DFT results

Compound & Space group & System & Theory & Remark & Result & expt. \\
\hline
CdI2 (cadmium iodide) & - & sheet, biaxial in-plane strain ε = +2.25% & PBEsol & - & mean nearest-neighbor separation 2.995 Å; geometric thickness (center to center of the outermost atoms) 3.325 Å; d_min(Cd–first shell) 2.995 Å; maximum first-shell Cd–neighbour separation r_max 2.995 Å & - \\
zincblende Si0.5Ge0.5 & - & - & WC & doubtful: it includes the strain energy of another functional's geometry & relative energy E_rel (reference: P-6m2 structure) -12.00 meV atom⁻¹ & - \\
InS (indium monosulfide) & - & sheet, with the lattice vectors of InSe & HSEsol & - & computed minimum vertical band gap 2.183 eV & - \\
Ta3Sn & Pm-3n & +2.4% biaxial strain in the (001) plane & PBE & - & mean atomic volume 20 A^3/atom & unstrained Ta3Sn (Pm-3n): volume 18.36 Å³/atom (diffraction) \\
ordered Sn0.3Ge0.6Si0.1 & R3m, No. 160 & - & PBEsol & - & mean atomic volume 26 A^3/atom & - \\
cadmium iron telluride CdFeTe2 & P-4m2, No. 115 & - & PBE & - & computed bandgap 0.0 eV & - \\
Ga2AlPAs2 & Pm, No. 6 & -1% equibiaxial strain in (001) & GFN1-xTB (tight binding) & - & E(ε) − E(0) 1.780 meV atom⁻¹; mean in-plane stress (negative in compression) -1.303 GPa & - \\
WAs2 (tungsten diarsenide) & C2/m, No. 12 & - & MACE-MPA-0 (machine-learned potential) & - & mean atomic volume 17 A^3/atom & - \\
scandium copper gallium oxide ScCu2GaO4 & P2/m, No. 10 & with the lattice vectors of ScCu2InO4 & PBE & doubtful & ε(0) 20 & - \\
rutile VO2 & P42/mnm & +2.4% biaxial strain in the (001) plane & PBE & - & computed bandgap 0.0 eV & unstrained VO2 (monoclinic M1, P21/c): optical gap 0.6 eV \\
NbSe2F & Amm2, No. 38 & 4 GPa & PBEsol & - & cell length a 4.032 Å; lattice constant b 9.804 Å; lattice constant c 9.909 Å; density 4.576 g/cc; mean nearest-neighbor separation 2.229 Å; d_min(Se–first shell) 2.375 Å & - \\
ordered Mg0.25Zn0.75O & C2/m, No. 12 & - & LDA & - & cell length a 9.840 Å; lattice constant b 2.975 Å; lattice constant c 5.142 Å; density 6.374 g/cc; mean nearest-neighbor separation 2.089 Å; conventional unit-cell parameter β 100.0 deg & - \\
cobalt platinum palladium silicide CoPtPd2Si4 & Pm, No. 6 & +3% axial strain in the [010] direction & r2SCAN & - & average DOS within approximately ±0.2 eV of the Fermi level 0.239 states/eV per atom & - \\
2H-barium manganite & P63/mmc, No. 194 & AFM stacking of FM (0001) layers & PBE & - & mean atomic volume 14 A^3/atom & BaMnO3 (P63/mmc): volume 13.54 Å³/atom (diffraction) \\
ordered W0.75Mo0.25Se2 & Pmm2, No. 25 & - & PBE+D3(BJ) & - & hole effective mass (harmonic mean over directions) 0.866 m_0 & - \\
lithium bismuth tin oxide LiBiSn2O6 & R3, No. 146 & - & PBE & - & electron effective mass 1.01 m_0 & - \\
WMoN & I41md & - & PBE & - & average DOS within approximately ±0.2 eV of the Fermi level 0.624 states/eV per atom & - \\
iron tantalum selenide FeTaSe4 & P-6m2, No. 187 & - & LDA & doubtful: it includes the strain energy of another functional's geometry & formation energy from the elements -0.5 eV atom⁻¹ & - \\
Sn2Si7C & P1, No. 1 & +2.4% equibiaxial strain in (001) & r2SCAN & - & mean atomic volume 21 A^3/atom & - \\
GeSi2N4 & Cc & -0.5% biaxial strain in the (010) plane & HSE06@PBE & - & computed bandgap 4.6 eV & - \\
intermetallic Ti2Ga & P63/mmc, No. 194 & 2.5 GPa & LDA & - & computed bandgap 0.0 eV & - \\
KRhIn & F-43m & - & PBE & - & average DOS within approximately ±0.2 eV of the Fermi level 0.563 states/eV per atom; avg. Fermi velocity v_F 4.333 10⁵ m/s & - \\
WMoCo6 & P-6m2 & - & WC & - & average DOS within approximately ±0.2 eV of the Fermi level 0.890 states/eV per atom; spin polarization near the Fermi level -1.78 %; maximum site-projected spin moment 0.249 μB & - \\
intermetallic RuCu3 & Fm-3m, No. 225 & - & PET-OMat-S (machine-learned potential) & - & formation energy from the elements 0.3 eV atom⁻¹ & - \\
InBN2 & R3m, No. 160 & - & PBEsol & doubtful: it includes the strain energy of another functional's geometry & formation energy from the elements 0.0 eV atom⁻¹ & - \\
PbSiC2 & P3m1, No. 156 & with the lattice vectors of SnSiC2 & PBE & - & mean nearest-neighbor separation 1.971 Å; ⟨d_NN⟩ (Pb site, 4-fold coordination) 2.163 Å & - \\
CuZnH3 & Pm-3m & at 12 GPa & PBE & - & cell length a 3.376 Å; density 5.694 g/cc; mean nearest-neighbor separation 1.828 Å; d_min(Zn–first shell) 1.688 Å; maximum first-shell Zn–neighbour separation r_max 1.688 Å; relative volume change -12.15 % & - \\
Ta2Zr3CN4 & Amm2, No. 38 & - & revPBE & - & average DOS within approximately ±0.2 eV of the Fermi level 0.457 states/eV per atom & - \\
InGaScAlO6 & Cm & +2.4% biaxial strain in the (001) plane, other dimensions held & PBE & - & hole effective mass (harmonic mean over directions) 2.874 m_0 & - \\
hexagonal close-packed yttrium & - & - & MEAM (force field) & - & wavenumber of the lowest-lying optical phonon at the Brillouin zone centre (negative if imaginary) 97.85 cm⁻¹ & - \\
Ge2SbScS5 & P3m1, No. 156 & - & PBE0 & - & computed minimum vertical band gap 1.688 eV & - \\
SbAsP2Cl2 & P-6m2 & - & PBE & doubtful: it includes the strain energy of another functional's geometry & formation energy from the elements 0.1 eV atom⁻¹ & - \\